DFT (PBE) predicts that β-molybdenum disilicide in P6222, hexagonal (ε_biax = +3.6% in the (0001) plane) has a volume of 14 Å³/atom. In the lab, unstrained MoSi2 (I4/mmm) shows a volume of 13.42 Å³/atom (diffraction).
optB88-vdW gives tetragonal copper(I) iodide a volume of 27 Å³/atom. As measured, CuI (F-43m) has a volume of 27.74 Å³/atom (diffraction).
PET-OMat-S (machine-learned potential) predicts that 2H-Si0.5Ge0.5 has a volume of 22 Å³/atom.
DFT (PBEsol) predicts that RuRhAg2 in P4/mmm, tetragonal has a volume of 15 Å³/atom.
GFN1-xTB (tight binding) gives diamond-cubic germanium in Fd-3m, cubic a volume of 24 Å³/atom. Measurements on Ge (Fd-3m) find a volume of 22.63 Å³/atom (298 K, diffraction).
MACE-MPA-0 (machine-learned potential) predicts that GeSi2O6 in C2, monoclinic (uniaxial strain ε = -1.2% along [001]) has a volume of 14 Å³/atom.
DFT (r2SCAN) gives B2 ScAl in Pm-3m, cubic (ε_biax = -1.5% in the (001) plane) a volume of 19 Å³/atom.
PET-MAD-S 1.6+D3(BJ) (machine-learned potential) predicts that WMoSe4 in P-3m1 has a volume of 21 Å³/atom.
DFT (PBEsol) gives Ba2ZrTiO6 in Fm-3m a volume of 14 Å³/atom.
DFT (r2SCAN) predicts that Pt3Ni4Ge3Si in P3m1 (-0.8% biaxial strain in the (0001) plane) has a volume of 14 Å³/atom.
PBE+D3(BJ) predicts that ordered NbS0.5Se1.5 in P-6m2, hexagonal (ε_biax = +1% in the (0001) plane) has a volume of 21 Å³/atom.
GFN1-xTB (tight binding) predicts that B2NP in P3m1, trigonal (uniaxial strain ε = +0.5% along [1-100]) has a volume of 9 Å³/atom.
MACE-MPA-0 (machine-learned potential) gives Mg2ScBiO6 in P4/mmm, tetragonal a volume of 14 Å³/atom.
PET-OMAD-S+D3(BJ) (machine-learned potential) predicts that ordered In0.25Ga0.75N in Cm, monoclinic (ε_biax = +1.5% in the (100) plane) has a volume of 12 Å³/atom.
rigid-ion Morse (force field) predicts that ordered Zr0.25Ti0.75O2 in C222, orthorhombic (ε_biax = +2.4% in the (100) plane) has a volume of 12 Å³/atom.
DFT (PBEsol) predicts that AlScTa2O8 in P2, monoclinic has a volume of 11 Å³/atom.